Compound, Space group, System, Theory, Remark, Result, lab value
SrTiP2O8, C2/c, -, DFT (r2SCAN), -, cell volume per atom 13.0 Å3/atom, "volume 12.90 Å³/atom (293 K, diffraction)"
C18H12N2O2, #5, pressure: 6 GPa, HISS, -, theoretical min. direct gap 3.713 eV, -
Ag3 Pt4 Sn1, #139, -2.4% (110) biaxial strain, hybrid DFT (HSE06), -, theoretical band gap 0.00 eV, -
InAl6P7, R3m, -, DFT (r2SCAN), -, ΔH_f -0.68 eV atom⁻¹, -
Li2PbGeSe4, I-42m, -, DFT (r2SCAN), -, lowest ω_opt(Γ) (< 0 if imaginary) -35.60 cm⁻¹, -
Ba2IrAu, R3m, -, hybrid DFT (HSE06), -, theoretical band gap 0.00 eV, -
BaLaFeTiO6, I-4, -, DFT (r2SCAN), not the ground state, crystal density 6.341 g cm⁻³; nearest-neighbor distance averaged over all atoms 2.105 angstrom; unit-cell parameter a 5.578 angstrom; cell length c 8.011 angstrom; mean bond length between the Ti site and its 6 nearest neighbours 1.972 angstrom, -
Hg1 S2 Te1 Zn2, #156, -, DFT (PBEsol), -, cell volume per atom 23.9 Å3/atom, -
tungsten bronze K2LaNb5O15, -, -1.2% (001) biaxial strain, BEEF-vdW, -, cell volume per atom 13.7 Å3/atom, -
Cl4 H2 Si2, #14, pressure: 2 GPa, HSE06+D3, -, theoretical min. direct gap 5.830 eV, -
RbTaO3, Pm-3m, -, vdW-DF3-opt1, -, effective mass of electrons 0.40 m0, -
TaPd7, Fm-3m, -, DFT (r2SCAN), -, density of electronic states g(E) within roughly 0.2 eV on either side of the Fermi level 0.738 states/eV per atom, -
Ni2 W1, #12, -, hybrid DFT (HSE06), -, lowest ω_opt(Γ) (< 0 if imaginary) 131.4 cm⁻¹, -
Mg4 Nb1 O9 Ta1, #158, -, PET-OMat-S (machine-learned potential), -, cell volume per atom 11.1 Å3/atom, -
As6 B3 Ga2 In1, #156, -, AM05, -, cell volume per atom 19.1 Å3/atom, -
Al2Ti2O7, C2/c, "+2.25% uniaxial strain along [001], other dimensions held", DFT (PBEsol), doubtful, hole effective mass (harmonic mean over directions) 2.343 m0, -
Hf1 Te8 Ti1 Zr2, #10, -, DFT (r2SCAN), -, density of electronic states g(E) within roughly 0.4 eV on either side of the Fermi level 0.325 states/eV per atom, -
Hf5 S3 Zr1, #146, -, hybrid DFT (HSE06), -, ΔH_f -1.15 eV atom⁻¹, -
Mg3 Mn1 O4, #65, same cell size and shape as Mg3CuO4, HSE06+BSE, -, electron–hole binding energy of the lowest direct excitonic state 0.513 eV; refractive index at 589 nm including excitonic effects 1.775, -
alpha-TiCl3, #148, same cell size and shape as CrCl3, r²SCAN+rVV10, -, nearest-neighbor distance averaged over all atoms 2.408 angstrom; mean bond length between the Ti site and its 6 nearest neighbours 2.408 angstrom, -
B1 Pt4 U1, #191, -, MACE-MPA-0 (machine-learned potential), -, "C44 45.26 GPa; ν (Hill average) 0.364; speed of sound (longitudinal, polycrystalline) 4.014 km/s; transverse wave speed c_T in a polycrystalline solid 1.854 km/s; Debye temperature Θ_D from the average sound velocity 244.4 K", -
Hf1 O4 Pt1, #109, -, DFT (PBEsol), doubtful, average high-frequency dielectric constant 7.429; direction-averaged n(0) 2.726, -
Sb2Ga2SSe5, P-3m1, -0.5% uniaxial strain along [11-20], PBEsol+D3(BJ), -, density of electronic states g(E) within roughly 0.2 eV on either side of the Fermi level 0.174 states/eV per atom, -
Se1 Sr5 Te4, #12, -, hybrid DFT (HSE06), -, cell volume per atom 36.2 Å3/atom, -
F2 I2 Os1, #65, -, DFT (LDA), -, net spin moment 0.00 μB per atom, -
MgFePd6, P4/mmm, +2% biaxial strain in the (001) plane, EAM (force field), -, cell volume per atom 15.2 Å3/atom, -
S2 Ta1, #166, -, optB88-vdW, -, density of electronic states g(E) within roughly 0.2 eV on either side of the Fermi level 0.538 states/eV per atom, -
La4Ti3O12, R-3, +1.6% biaxial strain in the (0001) plane, DFT (r2SCAN), -, cell volume per atom 12.6 Å3/atom, unstrained La4Ti3O12 (R-3): volume 12.33 Å³/atom (diffraction)
I3 V1, #12, -, r²SCAN+D3(BJ), -, highest spin magnetic moment among all atomic sites 2.078 μ_B, -
Ga2 In4 La1 Pt1, #123, -, DFT (LDA), -, density of electronic states g(E) within roughly 0.2 eV on either side of the Fermi level 0.312 states/eV per atom, -
Al1 Cu1, #221, same cell size and shape as NiAl, DFT (r2SCAN), doubtful, C11 203.8 GPa; ν (Hill average) 0.419, -
C2H3P5O2, P212121, -, HSE06+D3(BJ), -, theoretical min. direct gap 2.063 eV; hole effective mass (harmonic mean over directions) 2.099 m0, -